## tetragonal CaCoRuGe₂ (I-4m2, tetragonal)
PET-OMat-S (machine-learned potential) results
bulk modulus B_0: 98 GPa

## LuIr2 (Fd-3m)
r2SCAN results
ΔH_f: -0.88 eV/atom

## rhombohedral Mg₂Pb₃S₃Se₂ (R-3m, rhombohedral), (10-10)-plane biaxial strain: -2%
HSE06 results
lowest zone-centre optic mode frequency (negative when imaginary): 34.84 1/cm

## rhombohedral Hf₂Mn₃Ga (R-3m, rhombohedral), (0001)-plane biaxial strain: -0.5%
PBEsol results
lowest zone-centre optic mode frequency (negative when imaginary): 112.7 1/cm

## monoclinic NiAs₂ (nickel diarsenide) (C2/c, monoclinic), using the PdAs₂ cell parameters
HSE06 results
calculated E_g: 0.90 eV
observed: unstrained NiAs2 (β, rammelsbergite, marcasite type, Pnnm): band gap = 0.05 eV (ceramic, approximate thermal gap from 400-500 K data, sintered sample, resistivity versus temperature)

## triclinic Zn₃Al (P-1, triclinic)
r2SCAN results
volume per atom: 14.9 Å³ per atom

## C49-titanium disilicide, (100)-plane biaxial strain: +2%
LDA results
lowest zone-centre optic mode frequency (negative when imaginary): 193.8 1/cm

## tetragonal K₂NaZnF₆ (I4/m, tetragonal)
r2SCAN results
remark: doubtful
bulk modulus B_0: 50 GPa

## rhombohedral ordered In₀.₂₅Ga₀.₂₅Sc₀.₅N (R3m, rhombohedral)
r2SCAN results
static dielectric constant: 12.1

## monoclinic Ta₅Pt (C2/m, monoclinic), (100)-plane biaxial strain: +0.75%
EAM (force field) results
remark: without LO-TO splitting
highest-frequency Γ mode without LO–TO splitting: 160 1/cm

## tetragonal GaP (gallium phosphide) (P4₂/mnm, tetragonal)
PET-OMAD-S (machine-learned potential) results
volume per atom: 21.2 Å³ per atom
observed: GaP (F-43m): volume = 20.24 Å³/atom (diffraction)

## monoclinic ordered Sn₀.₅Ge₀.₅S₀.₂₅Se₀.₇₅ (Pm, monoclinic), (001)-plane biaxial strain: +2%
r2SCAN+rVV10 results
remark: without LO-TO splitting
highest-frequency Γ mode without LO–TO splitting: 262 1/cm

## trigonal Hf₂Zr₂P (P-3m1, trigonal)
PBEsol results
ΔH_f: -0.46 eV/atom

## IrCu2Al (F-43m)
vdW-DF3-opt1 results
ΔH_f: -0.31 eV/atom

## Ca4AsBiO (I4mm)
HSE06 results
calculated E_g: 1.75 eV

## rhombohedral ordered In₀.₇₅Al₀.₂₅As₀.₂₅Sb₀.₇₅ (R3m, rhombohedral)
PBEsol results
volume per atom: 31.6 Å³ per atom